ordered Sc0.5In0.5N (C2/m) by MACE-MPA-0 (machine-learned potential) → E_f -0.82 eV atom⁻¹
rock-salt magnesium selenide (Fm-3m) by PW91 (remark: doubtful: it includes the strain energy of another functional's geometry) → E_f -1.33 eV atom⁻¹; vs measured: formation enthalpy -293 kJ/mol, or -1.52 eV/atom (powder, tabulated experimental enthalpy)
Mo3PtSSe4Te3 (Pm) by DFT (LDA) (remark: doubtful: it includes the strain energy of another functional's geometry) → E_f -0.43 eV atom⁻¹
AlN5Sc2Y2 (Cm) by DFT (LDA) (remark: doubtful: it includes the strain energy of another functional's geometry) → E_f -1.89 eV atom⁻¹
Hf3TiSi8 (C222) by DFT-PBE → E_f -0.50 eV atom⁻¹
LaYScAlO6 (I-4) by vdW-DF-cx (remark: doubtful: it includes the strain energy of another functional's geometry) → E_f -3.66 eV atom⁻¹
Ge2IrNiPd2 (P-4m2) by DFT-PBE → E_f -0.39 eV atom⁻¹
ordered SnGe0.5Si3.5C (Cm) by PET-OMat-S (machine-learned potential) → E_f 0.33 eV atom⁻¹
BaBiPd2Sb (Pmm2) by SevenNet-0 (machine-learned potential) → E_f -0.74 eV atom⁻¹
zinc-blende InP (F-43m) by DFT-PBE → E_f -0.23 eV atom⁻¹; vs measured: formation enthalpy -75 kJ/mol (298 K, thermochemical tables)
Ge3HfN8Sn4 (Pm) by PET-OMat-S (machine-learned potential) → E_f -0.15 eV atom⁻¹
B2 PdAl (Pm-3m) by RPBE → E_f -0.85 eV atom⁻¹; vs measured: PdAl (phase not stated): formation enthalpy -180 kJ/mol, or -0.95 eV/atom
CuY2Zn (Fm-3m) by DFT-PBE → E_f -0.29 eV atom⁻¹
NiPtTe2 (R3m) by DFT-PBEsol (remark: doubtful) → E_f -0.18 eV atom⁻¹
ordered PbHf0.5Zr0.5O3 (R3m) by DFT-PBE → E_f -2.55 eV atom⁻¹
Ge2SbScTe5 (P3m1) by rev-vdW-DF2 → E_f -0.41 eV atom⁻¹
BiSbSe2Te, two-dimensional (2D) nanosheet by DFT-PBE → E_f -0.25 eV atom⁻¹
ordered HfS0.5Se1.5 (C2/m) by PET-OMat-S+D3(BJ) (machine-learned potential) → E_f -1.43 eV atom⁻¹
ordered Mg0.75Zn0.25Te0.25Se0.75 (Imma) by optB88-vdW (remark: doubtful: it includes the strain energy of another functional's geometry) → E_f -0.93 eV atom⁻¹
KMgSb (P63mc) by MACE-MPA-0 (machine-learned potential) → E_f -0.39 eV atom⁻¹
PtGa (P213) by DFT-PBEsol → E_f -0.66 eV atom⁻¹; vs measured: formation enthalpy -115 kJ/mol (give or take 0.024, by direct synthesis calorimetry)
CdNa2Pb (F-43m) by DFT-PBEsol (remark: doubtful: it includes the strain energy of another functional's geometry) → E_f -0.15 eV atom⁻¹
orthorhombic nickel monogermanide (Pnma) by MACE-MPA-0 (machine-learned potential) → E_f -0.31 eV atom⁻¹
ordered MgSn0.5Si0.5N2 (I-4) by PET-MAD-S 1.6+D3(BJ) (machine-learned potential) → E_f -0.97 eV atom⁻¹
ordered In0.2Ga0.8As (I-4) by DFT-PBE (remark: doubtful: it includes the strain energy of another functional's geometry) → E_f -0.31 eV atom⁻¹
ordered ZrGe0.5Si0.5O4 (I-4) by DFT-PBE (remark: doubtful: it includes the strain energy of another functional's geometry) → E_f -2.75 eV atom⁻¹
Na2Mg2SbP (Cm) by MACE-MPA-0 (machine-learned potential) → E_f -0.39 eV atom⁻¹
zinc-blende InSb (F-43m) by DFT-r2SCAN (remark: doubtful: it includes the strain energy of another functional's geometry) → E_f -0.23 eV atom⁻¹; vs measured: formation enthalpy -7.44 kcal/mol, or -0.161 eV/atom (298 K)
ordered Rb0.5K1.5SeBr6 (P-4m2) by PBEsol+D3(BJ) (remark: doubtful: it includes the strain energy of another functional's geometry) → E_f -1.30 eV atom⁻¹
H2YGaO4 (Pm) by DFT-PBE → E_f -2.03 eV atom⁻¹
InGaAl2O6 (Cm) by r2SCAN+D3(BJ) (remark: doubtful: it includes the strain energy of another functional's geometry) → E_f -2.65 eV atom⁻¹
I3In2Tl, two-dimensional (2D) nanosheet by DFT-PBE → E_f -0.61 eV atom⁻¹